DFT results

NiO2 (Pnnm) / r2SCAN / volume per atom: 8.5 Å3/atom
NbFe6Ge6 (P6/mmm, hexagonal) / r2SCAN / volume per atom: 13.6 Å3/atom; vs experimental value: volume = 13.40 Å³/atom (diffraction)
TaNbI8 (Cc, monoclinic) / r2SCAN+D4 / volume per atom: 37.2 Å3/atom
Ra2Ba3Br10 (Amm2) / r2SCAN+rVV10 / volume per atom: 34.7 Å3/atom
Cs2HgGe4 (Pmmn) / r2SCAN+rVV10 / volume per atom: 34.1 Å3/atom
K2BaWO5 (Imm2, orthorhombic) / r2SCAN / volume per atom: 16.5 Å3/atom
Rh2CrSn (Fm-3m, cubic) / r2SCAN / volume per atom: 15.3 Å3/atom
Mg2ZrBr6 (P21/m, monoclinic) / r2SCAN+rVV10 / volume per atom: 26.3 Å3/atom
NaInSn2 (C2221, orthorhombic) / r2SCAN / volume per atom: 30.3 Å3/atom
KFeVO4 (Cc, monoclinic) / r2SCAN+U / volume per atom: 16.8 Å3/atom
Mg2Zr6Pt (P-62m, hexagonal) / r2SCAN / volume per atom: 22.0 Å3/atom
PbNb2S3 (P-6m2, hexagonal) / PBE / volume per atom: 20.1 Å3/atom